crystal & space group & case & method & remark & result & experiment \\
\hline
CuAg2Sn & Fm-3m & - & DFT (LDA) & - & density of states within about 0.2 eV of the Fermi level 0.211 states/eV per atom; mean Fermi velocity 12.03 10⁵ m/s & - \\
hcp Cd & P6$_{3}$/mmc & [0001], [11$\bar{2}$0] shear strain component = +3% & DFT-PBE & - & density of states within about 0.2 eV of the Fermi level 0.301 states/eV per atom; mean Fermi velocity 11.99 10⁵ m/s; energy relative to the unstrained cell 0.112 meV/atom; shear stress 0.105 GPa & - \\
NbMo$_{2}$ & I4/mmm & - & rev-vdW-DF2 & - & density of states within about 0.2 eV of the Fermi level 0.518 states/eV per atom; mean Fermi velocity 7.475 10⁵ m/s & - \\
hexagonal NiTe & - & - & vdW-DF-cx & doubtful & density of states within about 0.2 eV of the Fermi level 0.650 states/eV per atom; mean Fermi velocity 4.496 10⁵ m/s & - \\
Hf$_{3}$MoAl$_{2}$N$_{2}$ & P3m1 & - & DFT (LDA) & - & density of states within about 0.2 eV of the Fermi level 0.334 states/eV per atom & - \\
Li$_{3}$In$_{2}$ & R$\bar{3}$m & [1$\bar{1}$00], [0001] shear strain component = +3% & DFT (LDA) & - & density of states within about 0.2 eV of the Fermi level 0.210 states/eV per atom & - \\
B19 TiPt & Pmma & in the MoPt lattice & WC & - & density of states within about 0.2 eV of the Fermi level 0.987 states/eV per atom; mean Fermi velocity 3.327 10⁵ m/s & - \\
NbTiN$_{2}$ & P$\bar{6}$m2 & - & DFT-PBEsol & - & density of states within about 0.2 eV of the Fermi level 0.454 states/eV per atom; mean Fermi velocity 3.758 10⁵ m/s; shear modulus (Hill average) 171.7 GPa; Young's modulus (Hill average) 435.9 GPa; elastic constant C11 585.4 GPa; elastic constant C12 189.3 GPa & - \\
Ti & Fm$\bar{3}$m & +1.6% (111) biaxial strain & DFT (LDA) & - & density of states within about 0.2 eV of the Fermi level 1.706 states/eV per atom; mean Fermi velocity 3.492 10⁵ m/s; Drude plasma energy (mean over directions) 5.948 eV; Drude plasma energy (in the basal plane) 5.989 eV; Drude plasma energy (along c) 5.865 eV; resistivity times mean free path, ρλ (mean over directions) 5.352 10⁻¹⁶ Ω m² & unstrained Ti (P63/mmc): plasma energy 2.52 eV (Drude fit by eye to infrared optical constants) \\
WMoGe$_{2}$Si$_{2}$ & P4/mmm & - & DFT-PBEsol & - & density of states within about 0.2 eV of the Fermi level 0.145 states/eV per atom; shear modulus (Hill average) 170.2 GPa; Young's modulus (Hill average) 400.0 GPa; elastic constant C11 387.1 GPa; elastic constant C12 120.9 GPa; elastic constant C13 95.28 GPa & - \\
MoSi$_{2}$C$_{3}$ & P3m1 & - & DFT-PBEsol & - & density of states within about 0.2 eV of the Fermi level 0.242 states/eV per atom; shear modulus (Hill average) 125.3 GPa; Young's modulus (Hill average) 317.0 GPa; elastic constant C11 426.7 GPa; elastic constant C12 133.0 GPa; elastic constant C13 107.0 GPa & - \\
Sc$_{2}$BC$_{2}$ & I4/mmm & - & DFT-PBEsol & - & density of states within about 0.2 eV of the Fermi level 0.364 states/eV per atom; Drude plasma energy (mean over directions) 3.997 eV; Drude plasma energy (in the basal plane) 3.127 eV; Drude plasma energy (along c) 5.327 eV; resistivity times mean free path, ρλ (mean over directions) 14.54 10⁻¹⁶ Ω m²; resistivity times mean free path, ρλ (in the basal plane) 18.59 10⁻¹⁶ Ω m² & - \\
NbRe$_{2}$ & I4/mmm & - & DFT-PBEsol & - & density of states within about 0.2 eV of the Fermi level 0.760 states/eV per atom; mean Fermi velocity 6.335 10⁵ m/s; Drude plasma energy (mean over directions) 8.033 eV; Drude plasma energy (in the basal plane) 8.287 eV; Drude plasma energy (along c) 7.498 eV; resistivity times mean free path, ρλ (mean over directions) 5.759 10⁻¹⁶ Ω m² & - \\
purple plague (AuAl$_{2}$) & Fm$\bar{3}$m & - & RPBE+D3 & - & density of states within about 0.2 eV of the Fermi level 0.302 states/eV per atom; mean Fermi velocity 10.95 10⁵ m/s & - \\
AlB2-type TaB$_{2}$ & - & - & LDA (VWN) & - & density of states within about 0.2 eV of the Fermi level 0.319 states/eV per atom; mean Fermi velocity 8.983 10⁵ m/s & - \\
TiH$_{2}$ & I4/mmm & in the HfH$_{2}$ lattice & DFT (LDA) & - & density of states within about 0.2 eV of the Fermi level 0.338 states/eV per atom; mean Fermi velocity 2.671 10⁵ m/s; shear modulus (Hill average) 39.46 GPa; Young's modulus (Hill average) 98.19 GPa; elastic constant C11 141.6 GPa; elastic constant C12 31.90 GPa & - \\
AlHfCN & R3m & - & revTPSS & - & density of states within about 0.2 eV of the Fermi level 0.041 states/eV per atom & - \\
antifluorite Mg2Sn & Fm-3m & - & DFT (LDA) & - & density of states within about 0.2 eV of the Fermi level 0.073 states/eV per atom & - \\
AuCd-type MoPt & - & +0.75% (010) biaxial strain & DFT-PBE & - & density of states within about 0.2 eV of the Fermi level 0.754 states/eV per atom; mean Fermi velocity 3.708 10⁵ m/s; energy relative to the unstrained cell 3.066 meV/atom; mean in-plane stress, positive in tension 4.197 GPa & - \\
Mo$_{3}$Ag & Pm$\bar{3}$m & - & DFT-r2SCAN & - & density of states within about 0.2 eV of the Fermi level 0.553 states/eV per atom; mean Fermi velocity 6.810 10⁵ m/s; shear modulus (Hill average) 91.02 GPa; Young's modulus (Hill average) 241.8 GPa; elastic constant C11 287.3 GPa; elastic constant C12 208.5 GPa & - \\
CaZn2Sb2 & P-3m1 & - & DFT-PBEsol & - & density of states within about 0.2 eV of the Fermi level 0.046 states/eV per atom & - \\
nickeline (NiAs) & - & +0.75% [0001] uniaxial strain & optB88-vdW & - & density of states within about 0.2 eV of the Fermi level 0.593 states/eV per atom; mean Fermi velocity 5.650 10⁵ m/s; energy relative to the unstrained cell 0.326 meV/atom; uniaxial stress, positive in tension 1.001 GPa & - \\
rocksalt SiC & - & - & revPBE & - & density of states within about 0.2 eV of the Fermi level 0.133 states/eV per atom & - \\
rock-salt ZrB & Fm-3m & - & revPBE & - & density of states within about 0.2 eV of the Fermi level 0.578 states/eV per atom; mean Fermi velocity 6.471 10⁵ m/s & - \\